When thallium monochloride in P63/mmc, #194 is calculated with r²SCAN+rVV10, the density is 6.29 g/cc, the E_compound − E_competing phases is 50 meV per atom and the atomization energy per atom is 3.00 eV/atom. When TlCl (Pm-3m) is measured, the density is 7.018 g/cm³ (298 K) and the cohesive energy is 508 kJ/mol, or 2.63 eV per atom (heats of formation).
When KRh4Zn2P2 in P4/mmm is calculated with DFT (r2SCAN), the volume per atom is 17.1 Å³/atom.
We ran r²SCAN+rVV10 on KOsF6 in R-3 and found that its enthalpy of formation is -2.43 eV/atom.
When gadolinium lutetium oxide (GdLuO3) in Pnma, #62 is calculated with DFT (r2SCAN), the density is 9.96 g/cc, the E_compound − E_competing phases is 81 meV per atom and the atomization energy per atom is 7.08 eV/atom.
When Ta3B8 in Fmmm is calculated with DFT (r2SCAN), the volume per atom is 9.6 Å³/atom.
When potassium manganese oxide (KMn3O6) in Cmcm, #63 is calculated with DFT-PBE, the density is 3.42 g/cc and the atomization energy per atom is 4.88 eV/atom.
We ran DFT-PBE on rubidium iodide in I4/mcm, #140 and found that its magnetic moment is 0.00 μB/atom.
When chromium thiochloride in Pmmn, #59 is calculated with r²SCAN+rVV10, the calculated band gap Eg is 1.00 eV.
We ran DFT (r2SCAN) on MgCrN2 in P63/mmc (no spin) and found that its bulk modulus K is 260 GPa.
We ran DFT-PBE on CaO2H2 in Pmmn, #59 and found that its volume per atom is 11.3 Å³/atom. As measured, CaO2H2 (P-3m1) has a volume of 10.96 Å³/atom (298 K, diffraction).
We ran r²SCAN+U+rVV10 on sodium silver manganese chloride (NaAgMnCl4) in P2/m, #10 and found that its enthalpy of formation is -1.46 eV/atom.
We ran DFT (r2SCAN) on lanthanum nickel boride (LaNi3B2) in P6/mmm, #191 (spin polarisation off) and found that its volume per atom is 11.7 Å³/atom.
When KAg in Pm-3m is calculated with DFT (r2SCAN), the enthalpy of formation is 0.14 eV/atom.
We ran DFT-PBE on orthorhombic perovskite strontium hafnium oxide in Pnma, #62 and found that its volume per atom is 13.9 Å³/atom.
We ran hybrid DFT (HSE06) on sodium magnesium nitride (NaMgN) in Pbcm, #57 and found that its calculated band gap Eg is 1.67 eV.
We ran r²SCAN+U on iron scandium fluoride (FeScF8) in Fm-3m, #225 and found that its calculated band gap Eg is 1.17 eV.
We ran hybrid DFT (HSE06) on hexagonal elpasolite Cs2NaAlF6 in R-3m and found that its calculated band gap Eg is 9.20 eV.
We ran DFT (r2SCAN) on Sc7Cl12 in R3 and found that its density is 2.82 g/cc and its atomization energy per atom is 4.40 eV/atom.
We ran hybrid DFT (HSE06) on NbSeBr in P-1, #2 and found that its calculated band gap Eg is 0.69 eV.
We ran hybrid DFT (HSE06) on scandium thiophosphate in P-1, #2 and found that its calculated minimum vertical gap between the valence and conduction bands is 2.89 eV.
We ran HSE06, on r²SCAN's cells on AgZnF3 in Pm-3m and found that its HSE06 bandgap pressure coefficient dE_g/dP is -19.0 meV per GPa.
When silver iron bromide (AgFeBr4) in P-42c, #112 is calculated with r²SCAN+U+rVV10, the magnetic moment is 0.83 μB/atom.
When thallium bismuth tin sulfide (TlBiSnS4) in Pmma, #51 is calculated with DFT (r2SCAN), the volume per atom is 29.6 Å³/atom.
We ran DFT (r2SCAN) on Sc3MgFe2Si4 in Cm and found that its magnetic moment is 0.02 μB/atom.
We ran r²SCAN fit to orders on BaVHO2 in P4/mmm, #123 and found that its magnon bandwidth from energy mapping is 173 meV, its θCW (fit to energies of magnetic configurations) is -470 K and its magnon velocity from energy mapping is 65.2 km s⁻¹.
We ran DFT (r2SCAN) on LiWIr2 in Fm-3m and found that its density is 17.13 g/cc, its atomization energy per atom is 6.16 eV/atom and its DOS at EF is 0.69 per eV per atom.
When SiO2N in Fdd2 is calculated with DFT (r2SCAN), the volume per atom is 15.3 Å³/atom.
When NaGdSe2 in R-3m is calculated with r²SCAN+rVV10, the volume per atom is 25.6 Å³/atom.
When CrRuF7 in P-1 is calculated with r²SCAN+U, the volume per atom is 12.1 Å³/atom.
When CaSc2Ni7Be2 in R-3m is calculated with DFT (r2SCAN), the enthalpy of formation is -0.38 eV/atom.
We ran r²SCAN+rVV10 on Sr2Mg2Bi2O in I4/mmm (no spin) and found that its shear modulus is 33 GPa and its E-modulus is 81 GPa.
We ran DFT (r2SCAN) on iron nickel arsenide (Fe3NiAs4) in Pmc21, #26 and found that its volume per atom is 14.1 Å³/atom.